Calculated properties

Within r2SCAN+U with independent particles and HSE06's gap, where absorption reaches 1 per μm, ilmenite-type MnTiO3 (geometry: r2SCAN+U) (remark: by direct transitions alone, 0.06 eV above the indirect gap) is found to have a computed Eg,opt of 3.64 eV.
Within HLE17, pyrite-type NiS2 (space group Pa-3) (r²SCAN-relaxed geometry) is found to have a computed Eg of 0.54 eV. Measurements on it find a band gap of 0.27 eV (vaesite, 300 K, approximate value).
Within optB86b-vdW, CaSnSiO5 (space group C2/c) is found to have an a of 6.695 Å, a cell parameter along the b axis of 8.955 Å, a c of 7.165 Å and a unit-cell angle β of 113.30 °. Experiment gives CaSnSiO5 (C2/c) a = 6.668 Å (X-ray diffraction, on the paper's own axes).
CsCl-type LuPd (space group Pm-3m) was studied in PET-MAD (a learned potential that was trained on r2SCAN), at its own relaxed structure and not DFT's, where its volume equals 19.8 Å³/atom. When it is measured, the volume is 19.91 Å³/atom (diffraction).
BaTi5O11 (space group P2_1/c) was studied in r2SCAN+rVV10, where its enthalpy of formation equals -3.43 eV atom⁻¹.
Cr2GeC MAX phase was studied in BLYP, where its spin magnetic moment of Cr equals 0.92 μ_B.
chalcopyrite CdGeAs2 was studied in rev-vdW-DF2, where its longitudinal sound velocity equals 4.10 km s⁻¹, its transverse sound velocity equals 2.24 km s⁻¹ and its Debye temperature TD equals 249 K. In experiments on it, the longitudinal speed of sound is 3.78 km/s and the Debye temperature is 240.9 K (chalcopyrite, calorimetric, extrapolated to 0 K).
α-Ti (space group P6_3/mmc) was studied in GGA-PBEsol, where its longitudinal sound velocity equals 6.19 km s⁻¹, its transverse sound velocity equals 3.15 km s⁻¹ and its Debye temperature TD equals 411 K. Measurements on it find a longitudinal speed of sound of 6000 m/s (293 K), a transverse speed of sound of 3.12 km/s and a Debye temperature of 420 K (α, calorimetric).
Cs2CdGe3S8 (space group P2_12_12_1) was studied in r2SCAN-L, where its volume equals 29.5 Å³/atom. As measured, Cs2CdGe3S8 (P212121) has a volume of 28.32 Å³/atom (293 K, diffraction).
Within optB86b-vdW, ZnCr2O4 (space group Fd-3m) (remark: in its own antiferromagnetic order) is found to have a magnetization M of 0.00 μB/atom.
MgFe2O4 (space group Imma) was studied in PBE0, where its highest Γ-point phonon frequency including LO-TO splitting equals 739 cm⁻¹.
Within revPBE, Ce3Pd3Bi4 (space group I-43d) is found to have a longitudinal sound velocity of 3.24 km s⁻¹, a transverse sound velocity of 1.71 km s⁻¹ and a Debye temperature TD of 192 K.